DFT results

compound, space group, functional, remark, magnetic moment [μB per atom], lab value
cubic Laves phase GdPt2, -, PBE, in its own antiferromagnetic order, 0.00, saturation moment per atom = 2.26 μB
LaRu4P12, Im-3, rVV10, -, 0.00, -
D019 Mn3Ge, -, revPBE+D3, in its own antiferromagnetic order, 0.00, "Mn3Ge (D0_22, I4/mmm): saturation moment per atom = 0.23 μB (298 K, composition Mn3.4Ge)"
chalcanthite (CuSO4·5H2O), -, r2SCAN+U+rVV10, -, 0.05, -
K3Cr2P3S12, P2_1/c, PBE0, it relaxed far from the starting structure; in its own antiferromagnetic order, 0.00, -
Ni31Si12, P321, PBE0, -, 0.00, -
ilmenite ferrous titanate, R-3, HSE06+D3, D3 may have made this false, 0.80, -
tantalum(III) chloride (TaCl3), C2/m, PBEsol, -, 0.00, -
CsCl-type HfCo, -, MS2, -, 0.50, -
cubic Laves phase GdRh2, -, rVV10, -, 2.33, saturation moment per atom = 2.27 μB (cubic Laves)
TlAgSe2, P-31m, HSE06+D3, -, 0.00, -
GdAgGe, P-62m, PBE+D3, in its own antiferromagnetic order, 0.00, -
L10 TiRh, -, OFR2, -, 0.00, -
Ni3TeO6, R3, HSE06, in its own antiferromagnetic order, 0.00, -
osmium(IV) oxide (OsO2), P4_2/mnm, HSE06, in its own antiferromagnetic order, 0.00, -
barium manganese arsenide (BaMn2As2), I4/mmm, r2SCAN+D3, in its own antiferromagnetic order, 0.00, -
spinel LiTi2O4, Fd-3m, r2SCAN+U, -, 0.07, -
copper iron diselenide (CuFeSe2), P-42m, PBE, in its own antiferromagnetic order, 0.00, -
Heusler Pd2HfIn, -, optB86b-vdW, -, 0.00, -
C14 TiCr2, -, LDA, -, 0.00, -
PbTaSe2, P-6m2, revPBE, -, 0.00, -
cubic Laves phase GdAl2, -, PBE, -, 2.47, "saturation moment per atom = 2.37 μB (MgCu2 type, single crystal, 4.2 K, induction magnetometry)"
ScMn2 Laves phase, -, optB86b-vdW, in its own antiferromagnetic order, 0.00, -
niobium iron antimonide (NbFeSb), F-43m, r2SCAN+D4, -, 0.00, -
perovskite MgNi3C, -, revPBE+D3, -, 0.00, -
Ba2CoWO6, Fm-3m, B3LYP, -, 0.30, "saturation moment per atom = 0.21 μB (in a saturating field, 1.6 K, pulsed-field magnetization)"
B19 TiPd, Pmma, OFR2, -, 0.00, -
inverse spinel cobalt gallate, Imma, revPBE+D3, D3 may have made this false; in its own antiferromagnetic order, 0.00, -
spinel CuRh2S4, -, rev-vdW-DF2, -, 0.00, -
CaCu5-type lanthanum pentanickel, -, PBE+D3, -, 0.23, -
A15 Nb3Pb, Pm-3n, B3LYP, -, 0.18, -
thortveitite-type manganous pyrophosphate, C2/m, revPBE, in its own antiferromagnetic order, 0.00, -